PBEsol run on NiRu2Co (P-6m2) finished: net magnetic moment μ = 0.2 Bohr magnetons per atom
PBEsol run on VAsBr (Cmmm, No. 65), 2 GPa finished: net magnetic moment μ = 0.0 Bohr magnetons per atom
PBE run on bcc Fe (Im-3m) finished: net magnetic moment μ = 2.1 Bohr magnetons per atom [experiment: saturation moment per atom = 2.2 μB (bcc)]
PBE run on Y2Mn11Co6C3 (R-3m, No. 166) finished: net magnetic moment μ = 0.6 Bohr magnetons per atom
PBE run on Eu2STe (P4/mmm, No. 123) finished: net magnetic moment μ = 3.5 Bohr magnetons per atom
PBE run on L10 NiFe (P4/mmm), +1.5% uniaxial strain along [001], other dimensions held finished: net magnetic moment μ = 1.6 Bohr magnetons per atom [experiment: unstrained NiFe (alloy, Fm-3m): saturation moment per atom = 1.64 μB (magnetic induction)]
PBEsol run on Sr2TiRuO6 (I4/m, No. 87), -1.6% isotropic strain within the (001) plane (remark: doubtful: the run may have ended in a false, metastable or unconverged electronic or spin state) finished: net magnetic moment μ = 0.0 Bohr magnetons per atom
optB86b-vdW run on cubic CrN (remark: not the ground state) finished: net magnetic moment μ = 1.1 Bohr magnetons per atom
PBEsol run on Co (I4/mmm, No. 139) finished: net magnetic moment μ = 1.7 Bohr magnetons per atom [experiment: Co (P63/mmc): saturation moment per atom = 1.72 μB (single crystal, Magnetization curves down to 2.4 K)]
PBE+U run on Li5Ni2Mn5O12 (C2, No. 5) finished: net magnetic moment μ = 1.0 Bohr magnetons per atom
PBE run on FeNiSbCl (P3m1, No. 156) finished: net magnetic moment μ = 0.6 Bohr magnetons per atom
PBE run on Fe2SeTe (P-6m2), on the lattice of Cd2SeTe finished: net magnetic moment μ = 1.7 Bohr magnetons per atom
optB88-vdW run on CoAuAg2 (Pmm2, No. 25), with the lattice vectors of IrAuAg2 finished: net magnetic moment μ = 0.4 Bohr magnetons per atom
PBE run on Ir2CoAl3 (C2/m, No. 12), under uniaxial strain of -1.2% in the [010] direction finished: net magnetic moment μ = 0.0 Bohr magnetons per atom
r²SCAN run on Fe2Ni5 (R-3m, No. 166), -0.75% isotropic strain within the (11-20) plane finished: net magnetic moment μ = 1.3 Bohr magnetons per atom
PBE+U run on Rb2Fe3GeF12 (C2/m, No. 12) finished: net magnetic moment μ = 0.2 Bohr magnetons per atom
LAK run on cubic SrRuO3, 7.5 GPa (remark: doubtful) finished: net magnetic moment μ = 0.4 Bohr magnetons per atom [experiment: SrRuO3 (orthorhombic) at ambient pressure: saturation moment per atom = 0.28 μB (low temperature)]
PBE run on TiBr3, sheet, +1.5% uniaxial strain along a shortest lattice vector, other dimensions held finished: net magnetic moment μ = 0.2 Bohr magnetons per atom
r²SCAN run on NaGdS2 (R-3m, No. 166) finished: net magnetic moment μ = 1.7 Bohr magnetons per atom [experiment: saturation moment per atom = 1.8 μB (powder, 0.5 K, SQUID magnetometry)]
PBE+U run on cubic CaVO3, 3 GPa (remark: doubtful) finished: net magnetic moment μ = 0.2 Bohr magnetons per atom
PBEsol run on cubic FeBiO3 finished: net magnetic moment μ = 0.5 Bohr magnetons per atom [experiment: FeBiO3 (perovskite): saturation moment per atom = 0.01 μB (in a saturating field, 5 K, weak ferromagnetism of canted antiferromagnet, epitaxial film, SQUID magnetometry)]
PBE run on CaFe4O8 (R-3m, No. 166) finished: net magnetic moment μ = 0.5 Bohr magnetons per atom
HSEsol run on double perovskite Ba2FeMoO6 (Fm-3m) finished: net magnetic moment μ = 0.4 Bohr magnetons per atom [experiment: saturation moment per atom = 0.36 μB (powder, SQUID magnetometry)]
r²SCAN run on ScNi5 (P6/mmm, No. 191), under uniaxial strain of -2.4% in the [0001] direction finished: net magnetic moment μ = 0.3 Bohr magnetons per atom